Calculated properties

At the r2SCAN+rVV10 level, HgBiAs (P3m1) shows a total magnetic moment per atom of 0.00 Bohr magnetons per atom.
According to DFT (r2SCAN), orthorhombic Ca(N<sub>3</sub>)<sub>2</sub> (Fddd) has a total magnetic moment per atom of 0.00 Bohr magnetons per atom.
According to DFT (r2SCAN), orthorhombic Co<sub>13</sub>Pd<sub>3</sub> (Amm2) has a total magnetic moment per atom of 1.56 Bohr magnetons per atom.
At the hybrid DFT (HSE06) level, tetragonal SrLa<sub>2</sub>Sc<sub>2</sub>O<sub>7</sub> (P4<sub>2</sub>/mnm) shows a total magnetic moment per atom of 0.00 Bohr magnetons per atom.
According to DFT (r2SCAN), cubic TaMn<sub>3</sub> (Fm-3m) has a total magnetic moment per atom of 0.30 Bohr magnetons per atom.
At the DFT (r2SCAN) level, tetragonal EuScGe (I4/mmm) shows a total magnetic moment per atom of 0.00 Bohr magnetons per atom.
According to DFT (r2SCAN), A-type Y<sub>2</sub>O<sub>3</sub> has a total magnetic moment per atom of 0.00 Bohr magnetons per atom.
In the lab, Co3Sn2S2 (R-3m) shows a saturation moment per atom of 0.1412 μB (single crystal, 50 K, saturation magnetisation from M-H loop). According to DFT (r2SCAN), shandite-type Co<sub>3</sub>Sn<sub>2</sub>S<sub>2</sub> (remark: the magnetic order is undecided) has a total magnetic moment per atom of 0.14 Bohr magnetons per atom.